We ran r2SCAN on Ta2N3 (#164) and found that its volume per atom is 12.3 Å³ per atom. When Ta2O5 (Pmmm) is measured, the volume is 12.73 Å³/atom (diffraction). We ran r2SCAN on Ta2O5 (#62) and found that its volume per atom is 13.9 Å³ per atom. We ran r2SCAN on Pt6YO8 (#200) and found that its volume per atom is 12.6 Å³ per atom. We ran r²SCAN+rVV10 on Mg2HgCdSe4 (I-42m) and found that its volume per atom is 27.3 Å³ per atom. When Cu8Pt3IrTe7I8 (Cm) is calculated with r2SCAN, the volume per atom is 28.5 Å³ per atom. When ScCu2YTe2Se2 (#11) is calculated with HSE06, the volume per atom is 24.6 Å³ per atom. We ran HSE06 on NbScPb2O6 (#146) and found that its volume per atom is 13.7 Å³ per atom. We ran r2SCAN on Cu3SeCl2 (#44) and found that its volume per atom is 19.8 Å³ per atom. We ran r2SCAN on Hf4GeB6 (#187) and found that its volume per atom is 11.5 Å³ per atom. When TaIn2La3Sr2O12 (#14) is calculated with r2SCAN, the volume per atom is 14.6 Å³ per atom. When Ga2AlS4 (P-3m1) is calculated with r²SCAN+rVV10, the volume per atom is 20.4 Å³ per atom. We ran r2SCAN on Hf2N2Te (#131) and found that its volume per atom is 19.1 Å³ per atom.